Calculated properties

Formula  Space group  experimental value  Theory  Cell volume per atom [A^3/atom]
aluminum thiophosphate  P222, orthorhombic  volume = 23.99 Å³/atom (diffraction)  r2SCAN+rVV10  25
CuGaGeS4  I-4  -  HSEsol  20